Compound	Symmetry	System	Method	Remark	Result	measured
Ge1 N8 Sn5	F4̄3m	-	PBEsol	-	electron effective mass 0.10 m_e	-
perovskite-type RbNbO3	Amm2	-	HSE06@PBE	-	calculated smallest direct gap 4.809 eV	-
C4 Si1 Sn3	P4̄3m	under biaxial strain of -1.6% in the (001) plane	PBE+D3	-	volume 14.4 Å³/atom	-
h-boron nitride	P6₃/mmc	uniaxially strained by -1% along [112̄0]	GFN1-xTB (tight binding)	-	volume 9.1 Å³/atom	unstrained BN (P63/mmc): volume 9.04 Å³/atom (diffraction)
S8 Sn1 Ti3	-	atomically thin sheet	HSEsol	-	ionization potential 6.53 eV	-
HfTiSe4	Pc	-	PBEsol	doubtful: the gap is so narrow that the bands may be inverted	hole mass (harmonic mean over directions) 0.343 m_e	-
Al1 B1 N1 P1	P3m1	pressure: 5 GPa	HSE06@PBE	-	calculated smallest direct gap 2.236 eV	-
Na2 O6 Sn1 W1	R3̄	-	PET-OMat-S (machine-learned potential)	-	bulk modulus 137 GPa	-
Cd5 Hg1 Se6	P3̄m1	pressure: 0.5 GPa	LDA	-	volume 21.9 Å³/atom	-
moissanite-6H (silicon carbide)	-	-	LAK	-	electron effective mass 0.59 m_e	electron mass 0.61 m_e (6H)
TiMo2SnS8	C2/m	-	PET-OMat-S (machine-learned potential)	-	volume 21.1 Å³/atom	-
TiSi (titanium monosilicide)	P6₃/mmc	-	PBE	-	volume 17.0 Å³/atom	-
Ga3 In3 Se4 Te2	-	atomically thin sheet	LDA	doubtful	ionization potential 5.80 eV	-
Cd1 Hg1 S2	P3m1	-	PBEsol	-	volume 25.2 Å³/atom	-
Eu1 Os4 Sb12	Im3̄	uniaxially strained by +2% along [111]	PBE	-	volume 24.9 Å³/atom	-
Al4 As2 P1 Sb1	P4̄2m	-	GW (G0W0@PBE)	-	calculated smallest direct gap 1.164 eV	-
Mg1 Ni4 O8 Sr3	Pmmm	-	r²SCAN	-	magnetic moment 0.01 μB/atom	-
Nb3 O8 Ti1	P2/m	-	MACE-MPA-0 (machine-learned potential)	-	formation energy -2.74 eV/atom	-
SiSe2	I-42d	-	MACE-MPA-0 (machine-learned potential)	without LO-TO splitting	highest zone-center phonon 378 cm-1	SiSe2 (bulk chain structure of edge-sharing tetrahedra, Ibam): highest zone-centre phonon 515 cm⁻¹ (Raman)
Mg2CdZn3Se6	P3m1	+0.5% biaxial strain in the (11-20) plane	WC	-	volume 25.2 Å³/atom	-
GeAs2STe3	Imm2	at 3 GPa	PBE	-	volume 25.9 Å³/atom	-
3R-LaCuO₂	-	-	PBEsol	-	volume 17.7 Å³/atom	volume 18.10 Å³/atom (diffraction)
Ta1 W7	P2/m	uniaxially strained by -0.75% along [001]	LDA	-	density of states within about 0.2 eV of the Fermi level 0.410 states/eV per atom	-
Pb3HfZrTiO9	P3m1	+2% biaxial strain in the (0001) plane, other dimensions held	r²SCAN	doubtful	longest distance from Ti to its first shell of neighbours 2.129 Å	-